DFT results

Formula; Symmetry; Case; Theory; Result; measured
Pd6GeSi2; P-62m; (0001) in-plane biaxial strain of +2%; r2SCAN; "lattice constant a 6.664 Å; lattice constant c 3.404 Å; density 9.733 g/cm³; mean distance to the nearest neighbour 2.495 Å; shortest distance from Si to its first shell of neighbours 2.424 Å; longest distance from Si to its first shell of neighbours 2.669 Å"; -
Li3Co2VO6; C2/m; -; PBEsol; "lattice constant a 14.73 Å; lattice constant b 2.831 Å; lattice constant c 4.978 Å; density 4.842 g/cm³; mean distance to the nearest neighbour 1.963 Å; β of the conventional cell 109.3 °"; -
PtGeSi; P-62m; 3 GPa; PBEsol; "lattice constant a 7.585 Å; lattice constant c 2.760 Å; density 10.72 g/cm³; mean distance to the nearest neighbour 2.609 Å; mean distance from the Ge site to its 4 nearest neighbours 2.627 Å"; -
orthorhombic silicon diselenide; -; -; r²SCAN+D3(BJ); "lattice constant a 5.930 Å; lattice constant b 9.706 Å; lattice constant c 5.837 Å; density 3.678 g/cm³; mean distance to the nearest neighbour 2.281 Å"; a = 5.998, b = 9.669, c = 5.851 Å (diffraction, on the paper's own axes), density = 3.65 g/cm³
CaLaPd4Ge4; C2/m; uniaxial strain ε = +1.5% along [010]; PBEsol; "lattice constant a 10.86 Å; lattice constant b 4.401 Å; lattice constant c 8.629 Å; density 7.863 g/cm³; mean distance to the nearest neighbour 2.618 Å; shortest distance from Ge to its first shell of neighbours 2.448 Å"; -
Mo5RuAl2; P-4m2; +0.8% biaxial strain in the (110) plane; PBEsol; "lattice constant a 4.895 Å; lattice constant c 4.955 Å; density 8.877 g/cm³; mean distance to the nearest neighbour 2.518 Å; shortest distance from Al to its first shell of neighbours 2.721 Å; longest distance from Al to its first shell of neighbours 2.778 Å"; -
HfSnS2Se2; -; isolated sheet; r2SCAN; "lattice constant a 3.713 Å; lattice constant b 6.556 Å; mean distance to the nearest neighbour 2.604 Å; height between the outermost atoms 3.191 Å"; -
TaVSe5; Pm; (001) in-plane biaxial strain of +2%; PBE+D3(BJ); "lattice constant a 6.522 Å; lattice constant b 3.840 Å; lattice constant c 8.521 Å; density 5.224 g/cm³; mean distance to the nearest neighbour 2.315 Å; shortest distance from V to its first shell of neighbours 2.203 Å"; -